Fe3NiAs2 in #31
functional: r²SCAN
computed energy band gap: 0.00 eV

HgLiTe in Pnma, (100) surface, 15.7 Å film
functional: GGA-PBE
remark: doubtful: the cells may differ in a second way, such as a distortion that only some of them made, so their differences needn't come from the stated change
surface energy: 0.39 J m⁻²

β-MoGe2 in I4/mmm, (001) surface, 16.4 Å film
functional: PET-OMAD-S (machine-learned potential)
surface energy: 1.61 J m⁻²

L12 Pd3Au in Pm-3m, neutral Pd vacancy, 32-atom cell, Au-rich
functional: PET-OMAD-S (machine-learned potential)
energy of formation: 1.29 eV

Pb3SiGe2C6 in #157, neutral C-on-Ge antisite (CGe), periodic cell with 36 atoms
functional: GGA-PBE
computed electronic gap between occupied and empty levels: 0.064 eV

CeLaFe2Si2 in #99, La-site Sr (SrLa), 1-in-4 replacement
functional: PW91
remark: doubtful: it includes the strain energy of another functional's geometry
substitution energy: 0.98 eV

TiCo in #166
functional: DFT-LDA
remark: doubtful: it includes the strain energy of another functional's geometry
ΔE_f: -0.40 eV atom⁻¹
experiment: TiCo (Pm-3m): formation enthalpy -82.6 kJ/mol (298 K, direct synthesis calorimetry)

BaSrRh4Ge4(010) surface in #12, thickness t = 8.4 Å
functional: r²SCAN
remark: doubtful: it includes the strain energy of another functional's geometry
surface energy: 1.24 J m⁻²

rock-salt tin arsenide(001) surface, thickness t = 17.1 Å
functional: GGA-PBEsol
average distance from each atom to its closest neighbor: 2.810 Å
film thickness measured between the outermost atomic centers: 14.47 Å
minimum interatomic distance: 2.753 Å

cubic sodium bismuthide(110) surface, thickness t = 13.4 Å
functional: HSE
remark: doubtful: the gap is so narrow that the bands may be crossed or inverted
computed E_g^dir: 0.099 eV
experiment: Na3Bi (6-layer polytype, P63/mmc): band gap 0.07 eV (film, 4 layers, 4.5 K, scanning tunnelling spectroscopy)

NiAuSn8(010) surface in #21, thickness t = 17.5 Å
functional: DFT-LDA
remark: doubtful: it includes the strain energy of another functional's geometry
surface energy: 0.54 J m⁻²

YSc2N3(10-10) surface in #164, thickness t = 11.3 Å
functional: GGA-PBEsol
surface energy: 3.12 J m⁻²